First-principles data

Formula  Symmetry  Case  Method  Remark  Result  lab value
Au2CrO2  P-3m1  +1% biaxial strain in the (0001) plane, other dimensions held  DFT-r2SCAN  doubtful  density of states within about 0.2 eV of the Fermi energy 0.359 states/eV per atom  -
SrZnC2O6  R-3, No. 148  -  MACE-MPA-0 (machine-learned potential)  -  heat of formation -2.0 eV atom⁻¹  -
Au4In7Cu  P-43m, No. 215  -  DFT-PBEsol  -  theoretical energy gap 0.0 eV  -
In4Au4BiSb3  P-43m, No. 215  on the lattice of In4Ni4BiSb3  AM05  -  density of states within about 0.4 eV of the Fermi energy 0.442 states/eV per atom  -
monoclinic H2CdO2  -  -  DFT-HSE06  -  theoretical energy gap 3.4 eV  H2CdO2 (P-3m1): band gap = 4.45 eV (nanostructure, 40 nm, optical absorption)
Ge2Sn4SiC  Amm2, No. 38  -1.6% uniaxial strain along [100]  DFT-PBEsol  -  density of states within about 0.2 eV of the Fermi energy 0.196 states/eV per atom; strain energy 1.242 meV/atom; σ_uniaxial (tensile > 0) -1.100 GPa  -
AuCu  P-6m2, No. 187  -  vdW-DF2  -  average volume per atom 17 Å³ per atom  AuCu (P4/mmm): volume = 14.39 Å³/atom (diffraction)
TaNbMo2  P4/mmm, No. 123  -  DFT-PBEsol  -  elastic modulus C13 155.8 GPa; elastic modulus C33 416.9 GPa; elastic modulus C44 72.41 GPa; polycrystalline Poisson's ratio ν (Hill average) 0.331; isotropic aggregate VP 5.553 km s⁻¹; polycrystalline transverse sound velocity 2.790 km s⁻¹  -
GaAl4As3Bi2  R3m  -  DFT-PBEsol  -  bulk modulus K 56 GPa  -
wurtzite InSb  -  +4.5% shear strain between [0001] and [1-100]  SevenNet-0 (machine-learned potential)  -  lowest ω_opt(Γ) (< 0 if imaginary) 35.91 cm^-1  -
BaSrCdF6  Imm2, No. 44  -  DFT-HSE06  -  theoretical energy gap 6.9 eV  -
FrPtCl6  R-3m, No. 166  -  DFT-HSE06  -  theoretical energy gap 0.0 eV  -
CaAgSi3  I4mm, No. 107  -  PET-MAD-S 1.6 (machine-learned potential)  -  modulus of rigidity (Hill average) 20.83 GPa; Young's modulus (Voigt–Reuss–Hill average) 57.42 GPa; elastic modulus C11 94.27 GPa; elastic modulus C12 75.95 GPa; elastic modulus C13 60.20 GPa; elastic modulus C33 131.2 GPa  -
Cd4SSe3  R3m, No. 160  -  DFT-HSE06  without LO-TO splitting  ω_max(Γ) 274 cm^-1  -
Cs2SN2  R-3m  -  AM05  -  lowest ω_opt(Γ) (< 0 if imaginary) 62.67 cm^-1  -
Ga2TaAsO8  Cmmm  -1.2% biaxial strain in the (010) plane  r2SCAN+D3(BJ)-ATM+SOC  -  strain energy 6.012 meV/atom; half-trace of the in-plane stress tensor (compression negative) -8.111 GPa  -